formula  symmetry  system  theory  remark  result  expt.
spinel MnGa₂O₄  -  -  DFT-LDA  -  maximum atom-resolved spin moment 4.114 Bohr magnetons  ordered moment 3.6 μB (cubic, for Mn, 4.2 K)
orthorhombic Sr₂InMnGe₂  Pnma  -  DFT (PBE)  -  maximum atom-resolved spin moment 3.480 Bohr magnetons  -
monoclinic NiPdMn₂Co₄O₈  C2/m  -  DFT (PBE)  doubtful  maximum atom-resolved spin moment 3.600 Bohr magnetons  -
rhombohedral AgCrSe₂  R3m  in the ferromagnetic phase  DFT-LDA  -  maximum atom-resolved spin moment 3.097 Bohr magnetons  AgCrSe2 (hexagonal delafossite-type, polar R3m): ordered moment 2.53 μB (for Cr, 1.5 K, neutron powder diffraction)
tetragonal FeRh₂O₄  I4₁/amd  -  r2SCAN meta-GGA  -  maximum atom-resolved spin moment 3.600 Bohr magnetons  -
trigonal Na₂Mn₂Ag₃O₆  P3̄1m  -  r2SCAN meta-GGA  -  maximum atom-resolved spin moment 3.570 Bohr magnetons  -
cubic K₃MoF₆  Fm3̄m  -  DFT (PBE)  -  maximum atom-resolved spin moment 2.454 Bohr magnetons  -
rhombohedral CrFe₃O₆  R3  -  DFT (PBEsol)  -  maximum atom-resolved spin moment 3.626 Bohr magnetons  -
trigonal Na₄Mn₅O₁₂  P3̄  -  PBE+U  -  maximum atom-resolved spin moment 3.330 Bohr magnetons  -
orthorhombic YAgV₂O₆  Pmn2₁  -  PBE+U  -  maximum atom-resolved spin moment 1.020 Bohr magnetons  -
CoMnSbO6  P42nm  -  PBE+U  -  maximum atom-resolved spin moment 3.240 Bohr magnetons  -
orthorhombic Pb₂TiRuO₆  Pmm2  biaxial ε∥ = +0.8%, (001) plane  DFT (PBE)  -  maximum atom-resolved spin moment 0.406 Bohr magnetons; total energy per atom referenced to zero strain 0.973 meV atom⁻¹; ⟨σ∥⟩ (tension positive) 1.556 GPa  -
CoVS2Br2  -  sheet, +1.5% biaxial strain in its plane  RPBE  -  maximum atom-resolved spin moment 1.649 Bohr magnetons  -
hexagonal Mn₂V₃O₈  P6₃mc  -  r2SCAN meta-GGA  -  maximum atom-resolved spin moment 4.400 Bohr magnetons  -
MnCdCu4Si2Se8  Pm  -  DFT (PBE)  -  maximum atom-resolved spin moment 4.055 Bohr magnetons; hole eff. mass (directional harmonic avg.) 0.275 m_e  -
tetragonal Ca₂Co₂SiO₇  P4̄2₁m  -  r2SCAN meta-GGA  -  maximum atom-resolved spin moment 2.890 Bohr magnetons  -
La2NiSnO6  P21/c  spins alternating (001) planes  PBEsol+U  -  maximum atom-resolved spin moment 1.790 Bohr magnetons  -
Ni21In2P6  Fm-3m  -  DFT (PBE)  -  maximum atom-resolved spin moment 0.000 Bohr magnetons  -
La2FeBiO6  R-3  -  r²SCANh  not the ground state  maximum atom-resolved spin moment 4.032 Bohr magnetons  -
monoclinic Ge₂FeVO₆  C2/c  -  r2SCAN meta-GGA  -  maximum atom-resolved spin moment 3.600 Bohr magnetons  -
cubic W₆Cr₆B  Fd3̄m  -  DFT (PBE)  -  maximum atom-resolved spin moment 0.000 Bohr magnetons  -
orthorhombic Eu₃Fe₂Sn₃  Cmcm  -  PBE+U  -  maximum atom-resolved spin moment 6.730 Bohr magnetons  -
trigonal LiYCr₃O₈  P3m1  -  PBE+U  -  maximum atom-resolved spin moment 2.220 Bohr magnetons  -
MnTiO₃-I  -  -  MS2  -  maximum atom-resolved spin moment 4.425 Bohr magnetons  ordered moment 4.6 μB (for Mn, neutron diffraction)